DFT results

Ca₂MgSi₂O₇ in P4̄2₁m by DFT (r2SCAN) → static dielectric constant ε0 10.7 [observed: static permittivity 11.83 (in the basal plane, two-terminal capacitance at 1 MHz)]